First-principles data

When HfZrS4 in P2/m, No. 10 (-2% biaxial strain parallel to (100)) is calculated with WC (remark: doubtful), the conduction-band effective mass is 0.43 mₑ.
We ran DFT-HSE06 on V3CrO8 in Cmmm, No. 65 (+1% biaxial strain parallel to (001)) and found that its largest local magnetic moment (spin contribution) is 2.314 μ_B.
When WCo3 in Pm-3m is calculated with DFT-PBE, the mean density of states in a window of roughly ±0.2 eV centred on EF is 0.649 states/eV per atom, the mean Fermi speed is 2.402 10⁵ m/s, the spin polarisation in the vicinity of the Fermi level is -19.89 % and the largest local magnetic moment (spin contribution) is 0.317 μ_B.
We ran MS2 on WReS2Te2 in P-6m2 (remark: doubtful: it includes the strain energy of another functional's geometry) and found that its formation energy is -0.27 eV/atom.
When tetrataenite (NiFe) (-0.5% biaxial strain parallel to (001)) is calculated with CHGNet 0.3.0 (machine-learned potential), the energy relative to the unstrained structure is 0.126 meV per atom and the mean in-plane normal stress in the tension-positive convention is -0.370 GPa.
In experiments on unstrained MnHg (Pm-3m), the volume is 18.38 Å³/atom (diffraction). When CsCl-type MnHg (+1.5% biaxial strain parallel to (111)) is calculated with DFT-PBE, the volume is 18.5 Å3/atom.
We ran PET-OMat-S (machine-learned potential) on Hf3Zr2C5 in C2/m, No. 12 (remark: without LO-TO splitting) and found that its ω_max(Γ) is 643 cm-1.
We ran DFT-r2SCAN on hcp Cu in P63/mmc and found that its wavenumber of the lowest-lying optical phonon at the Brillouin zone centre (negative if imaginary) is 115.0 cm-1.
When RuNbO4 in I-4m2 is calculated with DFT-HSE06, the calculated Eg is 0.00 eV.
When Ba2AlTaO6 in P4/mmm is calculated with DFT-PBEsol, the calculated Eg is 0.88 eV.
When GeO2 (amorphous) at ambient pressure is measured, the optical gap is 5.63 eV. When beta-quartz germanium(IV) oxide in P6222, No. 180 (at 6 GPa) is calculated with r2SCANh, the calculated Eg is 4.98 eV.
When VMoS2Se2 in P3m1, No. 156 is calculated with PBE+D3(BJ), the volume is 18.1 Å3/atom.